First-principles data

Ni3C in P6322, (11-20) surface, 4.5 Å film by DFT (r2SCAN) -> average nearest-neighbour interatomic distance 1.815 Å, vertical distance between the film's topmost and bottommost nuclei 3.475 Å, smallest interatomic separation 1.779 Å
SnSSe in P6_3mc, hexagonal, Sn-site Ga, 1 out of 8 by HSE06+D3(BJ) (remark: doubtful: the cells may be in different spin or electronic states, so their differences needn't come from the stated change) -> theoretical largest gap near EF 0.778 eV; vs experimental value: SnSSe (alloy, P-3m1): band gap = 1.59 eV (nanostructure, diffuse reflectance)
Sc3AuAl2 (110) in P4/mmm, tetragonal, 4.8 Å thick film by DFT-PBEsol -> surface formation energy 1.42 J/m²
HfSnS3Se in P3m1, trigonal by HISS -> theoretical largest gap near EF 1.542 eV, theoretical ε(lowest unoccupied) − ε(highest occupied) 1.542 eV